| Compound | Symmetry | System | experiment | Theory | E_vac − E_CBM [eV] |
|---|---|---|---|---|---|
| MgCdZn3Se5 | Imm2 | (100) face, 4.1 Å thick film | - | DFT-PBEsol | 3.6 |
| rock-salt rubidium chloride | Fm-3m | (001) face, 16.3 Å thick film | RbCl (Fm-3m): electron affinity = 0.5 eV (film, photoelectric yield with synchrotron radiation) | PBE+D3(BJ) | 1.2 |